Computed values

ordered Sn0.25Ge0.75 (R-3m, no. 166) by GFN1-xTB (tight binding) → volume 26.3 A^3/atom
rock-salt ZnO (Fm-3m), -1% uniaxial strain along [111] by HISS → calculated lowest direct band-gap energy E_dir 5.085 eV [measured: unstrained ZnO (P63mc): band gap = 3.37 eV (300 K)]
Rh3Al5 (P4mm, no. 99) by MS-B86bl → mean density of states in a window of roughly ±0.2 eV centred on E_F 0.434 states/eV per atom
Ag2LaCu (F-43m, no. 216) by PBEsol → min. optical phonon freq. at Γ (imag. as negative) 61.90 cm^-1
corundum-type V2O3 by HSE06 (remark: doubtful) → calculated E_gap 1.10 eV [measured: V2O3 (monoclinic, antiferromagnetic insulator, C2/c): band gap = 0.75 eV (single crystal, optical conductivity)]
PtHgF6 (R-3, no. 148) by PBEsol → static ε_r 6.9
GaAlB2N4 (Pm) by r²SCAN (remark: doubtful) → electron effective mass m* 0.77 m_0
CoPtCu10 (C2/m), at 6 GPa by LDA → mean density of states in a window of roughly ±0.4 eV centred on E_F 0.589 states/eV per atom, spin polarization near the Fermi level -40.41 %, maximum spin magnetic moment on a single atom 1.094 μB
InAl4N2P3 (R3m), +3% biaxial strain in the (10-10) plane by LDA → volume 17.4 A^3/atom
AgF (P6_3/mmc, no. 194) by PBEsol → min. optical phonon freq. at Γ (imag. as negative) 49.84 cm^-1
TiNbRuAl5 (P4/mmm, no. 123) by r²SCAN → mean density of states in a window of roughly ±0.2 eV centred on E_F 0.646 states/eV per atom
P2Se (P21/m), +1.5% biaxial strain in the (001) plane by PET-MAD-S 1.6+D3(BJ) (machine-learned potential) → min. optical phonon freq. at Γ (imag. as negative) 76.89 cm^-1